Simulation summary

| Compound | Symmetry | Case | Theory | Remark | Result | experiment |
|---|---|---|---|---|---|---|
| AlCr2MoC2 | No. 194 | - | r2SCAN | - | volume per atom 11.5 Å^3/atom | - |
| MnBaSb2 | No. 129 | - | B3PW91 | - | maximum local spin moment 4.283 μB | MnBaSb2 (I4/mmm): ordered moment 3.95 μB (for Mn, at 4 K, by neutron diffraction, on a single crystal) |
| In2SrBa | No. 160 | - | HSE06 | - | formation energy -0.39 eV per atom | - |
| CdBaCs2As2 | No. 5 | - | HSE06 | - | volume per atom 39.7 Å^3/atom | - |
| PbTi2N | No. 166 | - | rev-vdW-DF2 | doubtful: it includes the strain energy of another functional's geometry | formation energy -0.96 eV per atom | - |
| Ga2CuIr2FeTi2 | No. 115 | (001)-plane biaxial strain: -1% | PBEsol | - | magnetic moment 0.08 μB/atom | - |
| GdVO4 | P4/nbm | - | r2SCAN | - | magnetic moment 1.17 μB/atom | - |
| AgMg2O6Cl | No. 146 | - | EV93 | - | DOS within ~0.2 eV of E_F 0.946 states/eV per atom | - |
| Zn4Sr3Si2 | No. 12 | at 1.5 GPa | WC | - | volume per atom 22.7 Å^3/atom | - |
| SnTaHfSe6 | No. 8 | at 3 GPa | r2SCAN-L | - | DOS within ~0.2 eV of E_F 0.234 states/eV per atom | - |
| Co3YB2 | No. 191 | - | r2SCAN+rVV10 | - | DOS within ~0.2 eV of E_F 0.511 states/eV per atom | - |
| Ga4Al3Sb2As5 | Imm2 | - | PET-OMAD-S (machine-learned potential) | - | volume per atom 24.4 Å^3/atom | - |
| Mn2Ti7 | No. 12 | (001)-plane biaxial strain: -0.8% | OFR2 | - | volume per atom 15.0 Å^3/atom | - |
| SrPbSe2 | P4/mmm | - | PBEsol | - | average electron effective mass 0.13 mₑ | - |
| PbSrSc4O8 | P-31m | - | HSE06+BSE | - | exciton binding energy (lowest direct state) 0.731 eV; energy of the first bright exciton 3.743 eV; real part of the complex refractive index at 589 nm with excitonic effects 2.197 | - |
| FeCuBr2I2 | No. 1 | (010)-plane biaxial strain: -2% | PET-OMat-S (machine-learned potential) | - | volume per atom 34.9 Å^3/atom | - |
| BaPtN | P42/mmc | - | PBEsol | - | K_0 105 GPa | - |
| HfTaS2Se2 | - | sheet, +2.4% biaxial strain in its plane | PBEsol | - | calculated E_g 0.00 eV | - |
| Co2Mn13 | No. 12 | at 7.5 GPa | PBEsol | doubtful | volume per atom 10.1 Å^3/atom | - |
| IrCr | No. 123 | - | PBEsol | - | DOS within ~0.4 eV of E_F 1.042 states/eV per atom; maximum local spin moment 0.677 μB; magnetocrystalline anisotropy energy E_MCA (positive favors an easy axis) -0.053 meV atom⁻¹; K_MCA (> 0 for an easy axis) -0.661 MJ/m³; orbital moment of the most magnetic element 0.010 μB | - |
| C2N2O6S2 | No. 15 | at 4.5 GPa | r2SCAN+D3(BJ) | - | longest center-to-vertex distance in the C coordination polyhedron 1.294 angstrom; volume change -15.35 % | - |
| BiSnSe3 | No. 148 | (0001)-plane biaxial strain: +1.6% | r2SCAN+D3(BJ) | - | volume per atom 29.9 Å^3/atom | - |
| InNi2Ce | No. 225 | - | PBEsol+SOC | - | DOS within ~0.2 eV of E_F 1.426 states/eV per atom | - |
| SnTiZrS6 | No. 156 | - | LDA | - | reciprocal of the direction-averaged inverse hole effective mass 0.797 mₑ | - |